We ran r2SCAN on the B_C defect (site 2 of 2) in trigonal MoTaCN (space group P3m1, no. 156) (12.5% B doping) and found that its unit-cell edge length a is 2.939 Å, its lattice parameter c is 11.51 Å, its mean distance between the dopant and its 6 nearest neighbours is 2.244 Å and its volumetric strain based on volume per atom is 0.598 %.
When the Sn_Ga defect in rhombohedral GaCdSbTe (space group R3m, no. 160) (1/7 substitution) is calculated with r2SCAN, the unit-cell edge length a is 4.494 Å, the lattice parameter c is 22.40 Å, the mean distance between the dopant and its 4 nearest neighbours is 2.903 Å and the volumetric strain based on volume per atom is 2.531 %.
When In4Ga4As7Sb (space group Pm) is calculated with r2SCAN, the unit-cell edge length a is 7.273 Å, the lattice constant b is 4.193 Å and the lattice parameter c is 13.84 Å.
When hexagonal ZnNi3Ta2 (space group P63/mmc, no. 194) is calculated with r2SCAN, the unit-cell edge length a is 4.850 Å and the lattice parameter c is 7.682 Å.
We ran r2SCAN on layered hexagonal MoMgN2 and found that its unit-cell edge length a is 2.909 Å, its lattice parameter c is 10.53 Å, its ρ is 6.382 g/cc, its mean nearest-neighbor separation is 2.126 Å and its shortest nearest-neighbor distance is 2.118 Å. As measured, it has a = 2.911, c = 10.55 Å (powder XRD).
When Sc substituting for Zn in wurtzite ZnSe (space group P63mc) (1 in 24) is calculated with r2SCAN, the unit-cell edge length a is 4.022 Å, the lattice parameter c is 6.595 Å, the mean distance between the dopant and its 4 nearest neighbours is 2.613 Å and the volumetric strain based on volume per atom is 1.506 %.
When the As_N defect (site 4 of 6) in trigonal W6NbCN6 (space group P3m1, no. 156) (16.7% As doping) is calculated with r2SCAN, the unit-cell edge length a is 2.916 Å, the lattice parameter c is 20.96 Å, the mean distance between the dopant and its 6 nearest neighbours is 2.590 Å and the volumetric strain based on volume per atom is 7.060 %.
When Ti5MoZn4 (space group P4/mmm) is calculated with r2SCAN, the unit-cell edge length a is 3.175 Å, the lattice parameter c is 15.31 Å, the ρ is 6.420 g/cc, the mean nearest-neighbor separation is 2.707 Å and the shortest nearest-neighbor distance is 2.682 Å.
When trigonal Ga6Zn3Au5Ag (space group P31m, no. 157) (middle dopant pair) is calculated with r2SCAN, the unit-cell edge length a is 6.989 Å, the lattice parameter c is 13.22 Å and the closest separation of the Ag atom pair is 4.035 Å.
We ran r2SCAN on the Se_S defect (next to 6 Hf) in hexagonal ZrHfCS (space group P-6m2, no. 187) (1/8 substitution) and found that its unit-cell edge length a is 3.411 Å, its lattice parameter c is 12.16 Å, its mean distance between the dopant and its 6 nearest neighbours is 2.716 Å and its volumetric strain based on volume per atom is 0.851 %.
We ran PBEsol on CoPt4Zn (space group P4/mmm) and found that its unit-cell edge length a is 2.729 Å, its lattice parameter c is 11.26 Å, its ρ is 17.92 g/cc, its mean nearest-neighbor separation is 2.629 Å and its shortest nearest-neighbor distance is 2.601 Å.
We ran r2SCAN on Ga substituting for Ge (site 1 of 6) in Ge11Si (space group C2) (1 in 44) and found that its unit-cell edge length a is 12.64 Å, its lattice constant b is 5.657 Å, its lattice parameter c is 7.970 Å, its mean distance between the dopant and its 4 nearest neighbours is 2.435 Å and its volumetric strain based on volume per atom is -0.020 %.
When the Mo_Mg defect in AlB2-type MgB2 (1/8 substitution) is calculated with r2SCAN, the unit-cell edge length a is 3.058 Å, the lattice parameter c is 3.458 Å, the mean distance between the dopant and its 12 nearest neighbours is 2.440 Å and the volumetric strain based on volume per atom is -2.095 %.
We ran r2SCAN+D3(BJ) on the Zr_W defect in 2H-WS2 (1/8 substitution) and found that its unit-cell edge length a is 3.220 Å, its lattice parameter c is 12.26 Å, its mean distance between the dopant and its 6 nearest neighbours is 2.494 Å and its volumetric strain based on volume per atom is 2.129 %.
When a vanadium-on-Nb substitution in cubic NbFeF6 (space group Fm-3m, no. 225) (1/4 substitution) is calculated with r2SCAN, the unit-cell edge length a is 7.977 Å, the mean distance between the dopant and its 6 nearest neighbours is 2.037 Å and the volumetric strain based on volume per atom is -0.638 %.
When the Li_Au defect in Au (1/27 substitution) is calculated with r2SCAN, the unit-cell edge length a is 4.111 Å, the mean distance between the dopant and its 12 nearest neighbours is 2.865 Å and the volumetric strain based on volume per atom is -0.867 %.